First-principles data

Q: What does GGA-PBEsol give for Fe2Mn2Ni3 in No. 160 (at 10 GPa)?
A: The volume is 9.9 Å^3/atom.

Q: What does GGA-PBEsol give for CuGeSiP3 in Cm (-1.5% biaxial strain in the (100) plane)?
A: The volume is 18.0 Å^3/atom.

Task: estimate the GGA-PBEsol result for AlBGaSb3 in No. 9 (P1 order with 71% unlike pairs).
Answer: volume 24.6 Å^3/atom

Task: estimate the r2SCAN+rVV10 result for C4Cl3CoO4Si in R3.
Answer: volume 18.4 Å^3/atom

Q: What does r²SCAN give for TiWCSi in R3m (+1.2% biaxial strain in the (0001) plane)?
A: The volume is 13.2 Å^3/atom.

Q: What does vdW-DF-cx give for FeO6Sr2Ta in No. 123 (+2% biaxial strain in the (001) plane) (remark: doubtful)?
A: The volume is 12.7 Å^3/atom.
In experiments on unstrained FeO6Sr2Ta (P21/c), the volume is 12.57 Å³/atom (diffraction).

Q: What does PET-OMat-S (machine-learned potential) give for Sc4CoCu2Ga in R-3m (-1.2% biaxial strain in the (10-10) plane)?
A: The volume is 16.9 Å^3/atom.

Q: What does GGA-PBEsol give for AlMnRuZr in No. 216 (-1.6% uniaxial strain along [001])?
A: The volume is 14.7 Å^3/atom.

Task: estimate the BEEF-vdW result for P4ScZr in No. 191.
Answer: volume 16.5 Å^3/atom

Task: estimate the PET-OMat-S (machine-learned potential) result for Zr4Ga3Al in Pmm2.
Answer: volume 19.6 Å^3/atom

Q: What does r²SCAN give for PtRu9 in No. 187?
A: The volume is 13.7 Å^3/atom.

Q: What does r²SCAN give for Br5IrTl2 in No. 123?
A: The volume is 33.1 Å^3/atom.

Task: estimate the r²SCAN result for FeZn2Al6 in P-62m (+0.5% biaxial strain in the (0001) plane).
Answer: volume 14.6 Å^3/atom

Task: estimate the PET-OMat-S (machine-learned potential) result for AuCuPd4Sn4 in No. 6 (+3.6% uniaxial strain along [010]).
Answer: volume 19.8 Å^3/atom

Task: estimate the MEAM (force field) result for Co3FeMnNi3 in No. 99.
Answer: volume 11.2 Å^3/atom

Task: estimate the MACE-MPA-0 (machine-learned potential) result for Ag2GeO4Pb in No. 23.
Answer: volume 15.4 Å^3/atom